DFT results

Cs3RbPb2Sn2 in Cc, start: r²SCAN
functional: G₀W₀@r2SCAN
minimum over k of Ec(k) − Ev(k) in r2SCAN-based G0W0: 1.73 eV
difference between the direct and fundamental band gaps (G0W0 from r2SCAN): 0.18 eV

tetragonal Li3Be2(PO4)F4 in I-4, start: r²SCAN
functional: G₀W₀@r2SCAN
minimum over k of Ec(k) − Ev(k) in r2SCAN-based G0W0: 11.18 eV
difference between the direct and fundamental band gaps (G0W0 from r2SCAN): 0.28 eV

monoclinic germanium monophosphide in C2/m
functional: G₀W₀@r2SCAN
minimum over k of Ec(k) − Ev(k) in r2SCAN-based G0W0: 1.89 eV
difference between the direct and fundamental band gaps (G0W0 from r2SCAN): 0.24 eV
lab value: band gap 0.9 eV

triclinic KTaS4 in P1, start: r²SCAN
functional: G₀W₀@r2SCAN
minimum over k of Ec(k) − Ev(k) in r2SCAN-based G0W0: 2.68 eV
difference between the direct and fundamental band gaps (G0W0 from r2SCAN): 0.00 eV

rhombohedral holmium oxide chloride (HoOCl) in R-3m, start: r²SCAN
functional: G₀W₀@r2SCAN
remark: 4f levels left out
minimum over k of Ec(k) − Ev(k) in r2SCAN-based G0W0: 7.27 eV
difference between the direct and fundamental band gaps (G0W0 from r2SCAN): 0.30 eV

triclinic AcS2 in P-1, start: r²SCAN
functional: G₀W₀@r2SCAN
minimum over k of Ec(k) − Ev(k) in r2SCAN-based G0W0: 2.64 eV
difference between the direct and fundamental band gaps (G0W0 from r2SCAN): 0.87 eV